DFT results

According to MACE-MPA-0 (machine-learned potential), N2NbV in P3m1 (remark: doubtful: it relaxed to a cell whose proportions differ from the given one's by over 8%; without LO-TO splitting) has an ω_max(Γ) of 488 cm⁻¹. According to EAM (force field), AgCu in R-3m (remark: without LO-TO splitting) has an ω_max(Γ) of 210 cm⁻¹. At the PET-MAD-S 1.6 (machine-learned potential) level, W2GeSi3 in Amm2 (remark: without LO-TO splitting) shows an ω_max(Γ) of 416 cm⁻¹. According to PBEsol, GaP6Sb in R3m (remark: without LO-TO splitting) has an ω_max(Γ) of 387 cm⁻¹. At the PBE level, CoNiTe4 in P-3m1 (remark: without LO-TO splitting) shows an ω_max(Γ) of 226 cm⁻¹. According to PBE, CHfNTi in P4/mmm (remark: without LO-TO splitting) has an ω_max(Γ) of 594 cm⁻¹. According to PBEsol, ordered ZnSe0.5Te0.5 in P3m1 (remark: without LO-TO splitting) has an ω_max(Γ) of 213 cm⁻¹. According to PBE, AgAs2CoSr in P4/nmm (remark: without LO-TO splitting) has an ω_max(Γ) of 250 cm⁻¹. According to PET-OMat-S (machine-learned potential), VMoNi4 in C2/m (remark: without LO-TO splitting) has an ω_max(Γ) of 284 cm⁻¹. According to PET-OMat-S (machine-learned potential), CrSe2Ti in P-3m1 (remark: without LO-TO splitting) has an ω_max(Γ) of 235 cm⁻¹. At the SevenNet-0 (machine-learned potential) level, CN5Ti6 in Cmmm (remark: without LO-TO splitting) shows an ω_max(Γ) of 576 cm⁻¹. According to PBEsol, Al2PAs in R3m (remark: without LO-TO splitting) has an ω_max(Γ) of 417 cm⁻¹. At the PBEsol level, Cs2NF in Imm2 (remark: without LO-TO splitting) shows an ω_max(Γ) of 244 cm⁻¹. At the PET-OMat-S (machine-learned potential) level, CMoW in P21212 (remark: without LO-TO splitting) shows an ω_max(Γ) of 712 cm⁻¹. At the MACE-MPA-0 (machine-learned potential) level, AgAu3In in P3m1 (remark: without LO-TO splitting) shows an ω_max(Γ) of 138 cm⁻¹. At the PET-MAD-S 1.6+D3(BJ) (machine-learned potential) level, AsFMo in R3m (remark: without LO-TO splitting) shows an ω_max(Γ) of 468 cm⁻¹. At the PBE level, Cl2CuNa in P3m1 (remark: without LO-TO splitting) shows an ω_max(Γ) of 222 cm⁻¹. At the MACE-MPA-0 (machine-learned potential) level, Ni2Cu3 in Immm (remark: without LO-TO splitting) shows an ω_max(Γ) of 237 cm⁻¹. According to PBEsol, GeNiRuSi in P21 (remark: without LO-TO splitting) has an ω_max(Γ) of 376 cm⁻¹. According to MACE-MPA-0 (machine-learned potential), GeSi3TaTi in C2 (remark: without LO-TO splitting) has an ω_max(Γ) of 365 cm⁻¹. At the PBEsol level, AuCuSn2 in P-6m2 (remark: without LO-TO splitting) shows an ω_max(Γ) of 229 cm⁻¹. At the PBEsol level, magnesium metasilicate (MgSiO3) in C2/m (remark: without LO-TO splitting) shows an ω_max(Γ) of 992 cm⁻¹. Measurements on MgSiO3 (R-3) find a highest zone-centre phonon of 802 cm⁻¹ (powder, 293 K, Raman spectroscopy). At the MEAM (force field) level, Co2FeNi2 in C2/m (remark: without LO-TO splitting) shows an ω_max(Γ) of 316 cm⁻¹. According to PET-MAD-S 1.6 (machine-learned potential), ordered In0.5Ga0.5Sb in P3m1 (remark: without LO-TO splitting) has an ω_max(Γ) of 204 cm⁻¹. According to PBEsol, Al2Ga2InSb5 in R3m (remark: without LO-TO splitting) has an ω_max(Γ) of 319 cm⁻¹. At the SevenNet-0 (machine-learned potential) level, Ge4NbTi in F222 (remark: without LO-TO splitting) shows an ω_max(Γ) of 220 cm⁻¹. At the Stillinger-Weber (force field) level, SeTe2Zn3 in P3m1 (remark: without LO-TO splitting) shows an ω_max(Γ) of 309 cm⁻¹. According to LDA, ordered NiGe0.5Si0.5 in Pmm2 (remark: without LO-TO splitting) has an ω_max(Γ) of 383 cm⁻¹. At the MACE-MPA-0 (machine-learned potential) level, Ag2BiInLi4 in R3m (remark: without LO-TO splitting) shows an ω_max(Γ) of 297 cm⁻¹. At the PBE+D3(BJ) level, BrPTi in Pmmn (remark: without LO-TO splitting) shows an ω_max(Γ) of 372 cm⁻¹. According to PET-MAD-S 1.6 (machine-learned potential), AsCd2Cl in P3m1 (remark: without LO-TO splitting) has an ω_max(Γ) of 222 cm⁻¹. According to MACE-MPA-0 (machine-learned potential), Co3IrRu in I4mm (remark: without LO-TO splitting) has an ω_max(Γ) of 214 cm⁻¹.